Task: estimate the HSE06 result for the Si<sub>Sb</sub> defect in a sheet of Sb<sub>2</sub>Te<sub>3</sub> (dopant: Si, 5.56%).
Answer: calculated widest gap near the Fermi level 0.497 eV, calculated gap between filled and empty levels 0.268 eV, net spin moment of the cell 1 μB and largest spin moment on one atom 0.138 μB

Q: What does r2SCAN give for H<sub>4</sub>PF (#186)?
A: The calculated widest gap near the Fermi level is 5.902 eV and the calculated gap between filled and empty levels is 5.902 eV.

Q: What does HSE06@PBE give for the Cl<sub>Br</sub> defect (site 3 of 3) in Cs<sub>2</sub>ZnBr<sub>4</sub> (#62) (substitution level 1/16)?
A: The calculated widest gap near the Fermi level is 4.974 eV and the calculated gap between filled and empty levels is 4.974 eV.

Task: estimate the HSE06 result for Na2H6SeSO10 (P1).
Answer: calculated widest gap near the Fermi level 6.141 eV and calculated gap between filled and empty levels 6.141 eV

Task: estimate the PBE result for the neutral V<sub>O</sub> defect (4-fold site) in LaYO<sub>3</sub> (#156) (30-atom host supercell).
Answer: calculated widest gap near the Fermi level 3.005 eV and calculated gap between filled and empty levels 0.651 eV

Task: estimate the LDA result for rhombohedral KNbO<sub>3</sub>.
Answer: calculated widest gap near the Fermi level 2.382 eV and calculated gap between filled and empty levels 2.382 eV

Task: estimate the r²SCAN0 result for the Sn<sub>Al</sub> defect (site 2 of 3) in GaAl<sub>3</sub>O<sub>6</sub> (#146) (dopant: Sn, 16.7%).
Answer: calculated widest gap near the Fermi level 3.304 eV, calculated gap between filled and empty levels 1.244 eV and largest spin moment on one atom 0.371 μB
When GaAl3O6 (alloy, R-3c) is measured, the band gap is 7.88 eV (film, XPS energy-loss onset).

Task: estimate the LDA result for Bi substituting for Ti in cubic SrTiO3 (Pm-3m) (1 in 8).
Answer: calculated widest gap near the Fermi level 0.735 eV and calculated gap between filled and empty levels 0.000 eV
When undoped SrTiO3 (Pm-3m) is measured, the band gap is 3.2 eV (powder, photoelectrochemical photocurrent spectrum).